Calculated properties

B3 AlP / DFT (PBEsol) / cell volume per atom 20.4 A^3/atom
Al₂PAs (11-20) (R3m, rhombohedral), t_film = 7.9 Å / PBE+D3(BJ) (remark: doubtful: it includes the strain energy of another functional's geometry) / E_surf 1.01 J m⁻²
Hf₃S₅Se (P3m1, trigonal), neutral S vacancy (V_S) (site 2 of 5), relative to the pure elements, supercell of 36 atoms / r2SCAN+D3(BJ) / E_f 4.70 eV
monoclinic WNiO₄, neutral W antisite on the Ni site (W_Ni), 24 atoms per supercell / HSE06 hybrid DFT (remark: not the ground state) / calculated largest gap near EF 2.010 eV / calculated energy separation between the highest filled and lowest empty states 0.000 eV / total spin moment per cell 8 μ_B / maximum site-projected spin moment 2.217 μ_B [experiment: undoped WNiO4 (wolframite, P2/c): band gap = 2.97 eV]
PdNa₂C₂ (P-3m1, trigonal), B substituting for C (B_C), with 8.33% boron and -1.2% equibiaxial strain parallel to (0001) in the ordered crystal's frame / AM05 / total spin moment per cell 1 μ_B / maximum site-projected spin moment 0.238 μ_B
MnP (001) (Pnma, orthorhombic), t_film = 5.8 Å / DFT-LDA / electronic DOS in a window of about ±0.2 eV centered on the Fermi energy 0.789 states/eV per atom / spin polarization ratio near the Fermi energy -28.04 % / maximum site-projected spin moment 2.380 μ_B
brucite (H₂MgO₂), two-dimensional crystal, number of layers: 4 / DFT-LDA / valence band maximum below the vacuum level 4.64 eV
blue gold (In₂Au), (110) facet, t_film = 11.6 Å / LDA (VWN) (remark: doubtful: it includes the strain energy of another functional's geometry) / E_surf 0.85 J m⁻²
ZnMg₅O₆ (100) (C2/m, monoclinic), t_film = 9.0 Å / DFT (PBE) / E_surf 2.05 J m⁻²
ZnMgSe₂, slab cut parallel to the (11-20) plane, ~8 Å thick ({110} of the parent cubic lattice) / PW91 / CBM depth below vacuum 3.66 eV
CuCo₂ (100) (C2/m, monoclinic), t_film = 9.0 Å / DFT (PBEsol) / electronic DOS in a window of about ±0.2 eV centered on the Fermi energy 0.993 states/eV per atom / spin polarization ratio near the Fermi energy -67.11 % / maximum site-projected spin moment 1.776 μ_B
B20 CoSi (P213), (001) surface, 8.9 Å film / DFT (PBEsol) / work function Φ 4.62 eV [experiment: CoSi (P213): work function = 4.87 eV (polycrystal)]
InTe (R3m), sheet, 3 layers / PBE+D3(BJ) / calculated lowest direct band-gap energy E_dir 0.762 eV [experiment: InTe (P63/mmc): band gap = 2.1 eV (film, 1 layer, scanning tunnelling spectroscopy)]
Al₂GaInN₄ (Cm, monoclinic), C substituting for N (C_N) (site 1 of 8), 1 out of 16 / r2SCAN meta-GGA / total spin moment per cell 1 μ_B / maximum site-projected spin moment 0.331 μ_B
ZnSiO₃ ilmenite / PBE0@PBE / calculated band gap Eg 6.64 eV
SnNi₂Pd₄Ge₂ (Pm, monoclinic) / MACE-MPA-0 (machine-learned potential) / Debye temperature (elastic) 271.3 K
1T'-MoTe₂, Se substituting for Te (Se_Te) (site 3 of 4), 1 out of 16 / SevenNet-l3i5 (machine-learned potential) (remark: doubtful: it includes the strain energy of another functional's geometry) / substitution energy E_sub -0.58 eV
Mo₂WS₆ (Cm, monoclinic) / PBE+D3(BJ) / length of lattice vector a 5.464 Å / length of lattice vector b 9.464 Å / c 6.268 Å / mass per unit volume 6.083 g cm⁻³ / average nearest-neighbor distance 2.401 Å / β angle of the conventional unit cell 106.9 deg
Al₃PAs₂ (11-20) (P3m1, trigonal), t_film = 8.0 Å / HSEsol / valence band maximum below the vacuum level 6.00 eV
Ga2SeS (R3m), sheet, 2 layers / DFT-LDA / calculated lowest direct band-gap energy E_dir 1.721 eV
AlZr₃Hf₄ (P-6m2, hexagonal) / SevenNet-0 (machine-learned potential) / compression modulus 99 GPa
ZnHgS₂ (11-20) (R3m, rhombohedral), t_film = 5.9 Å / MACE-MPA-0+D3(BJ) (machine-learned potential) / E_surf 0.48 J m⁻²
Al₃MgB₈ (Pmmm, orthorhombic) / DFT (PBE) / electronic DOS in a window of about ±0.4 eV centered on the Fermi energy 0.101 states/eV per atom
PtPdRb₄Cl₈ (I4/mmm, tetragonal) / PET-MAD-S 1.6 (machine-learned potential) / cell volume per atom 32.2 A^3/atom
β-Zn₂BaAs₂ (101), t_film = 7.8 Å / AM05 / CBM depth below vacuum 3.57 eV
WTaGe₂Si₂ (100) (C2/m, monoclinic), t_film = 12.3 Å / DFT (PBE) / E_surf 1.71 J m⁻²
SnZrS₂Se₂, two-dimensional crystal / r2SCAN meta-GGA / CBM depth below vacuum 6.14 eV
B2 AlIr (110), t_film = 4.2 Å / DFT (PBEsol) / electronic DOS in a window of about ±0.2 eV centered on the Fermi energy 0.747 states/eV per atom
B2 CdAg (110), t_film = 9.4 Å / r2SCAN meta-GGA / average nearest-neighbor distance 2.912 Å / height difference between the highest and lowest nuclei in the film 7.572 Å / minimum interatomic distance 2.905 Å
Sn₃Si₃Ge₁₀ (Imm2, orthorhombic), neutral Si antisite on the Sn site (Si_Sn) (next to 2 Ge and 2 Si), 32 atoms per supercell / DFT (PBE) / calculated energy separation between the highest filled and lowest empty states 0.000 eV
In₂SeS (P-6m2, hexagonal), N substituting for S (N_S), 1 out of 8 / PBE+D3(BJ) / length of lattice vector a 3.937 Å / c 16.30 Å / average distance from the dopant site to its 3 nearest neighbors 2.160 Å / relative change in mean atomic volume -2.412 %
Al₂GaInO₆ (R3, rhombohedral), neutral In antisite on the Al site (In_Al) (site 1 of 2), relative to the pure elements, supercell of 40 atoms / SevenNet-0 (machine-learned potential) / E_f 4.27 eV